DFT results

compound	symmetry	system	method	remark	calculated band gap [eV]	expt.
1T-hafnium diselenide	P-3m1, no. 164	-	PBE0	-	1.6	band gap = 1.1 eV
HfGeO₄ (hafnium germanate)	P2/c, no. 13	on the lattice of HfTiO4	PBE	-	3.2	-
sellaite (magnesium fluoride)	-	at 7.5 GPa	HSE06@PBE	-	9.9	MgF2 (P42/mnm) at ambient pressure: band gap = 12.0 eV
Pt₃S₂Se₄	C2/m, no. 12	-2.4% uniaxial strain along [010], other dimensions held	LDA	-	0.0	-
TiZrRuN₃	P3m1, no. 156	on the lattice of HfZrTiN3	PBE	-	0.0	-
BiBaO₂Br	I4mm, no. 107	-	HSE06	-	2.8	-
GaIn₃S₆	R3, no. 146	+0.75% uniaxial strain along [11-20]	HSE06@PBE	-	1.0	-
cubic silver oxide	-	-1.5% biaxial strain in the (001) plane, other dimensions held	SCAN	-	0.3	unstrained Ag2O (Pn-3m): band gap = 1.2 eV
rh-indium oxide	-	-	mBJ	-	3.1	optical gap = 3.7 eV (corundum (α))
tetragonal lead titanate	P4mm, no. 99	-1.5% biaxial strain in the (001) plane	SCAN	doubtful: the cell isn't fully relaxed	2.0	-
B1 rubidium chloride	-	at 4.5 GPa	HSE06@PBE	-	6.8	RbCl (NaCl type, Fm-3m) at ambient pressure: band gap = 8.2 eV
GaIn₂ScO₆	R3, no. 146	+1.2% biaxial strain in the (0001) plane	PBE	-	2.2	-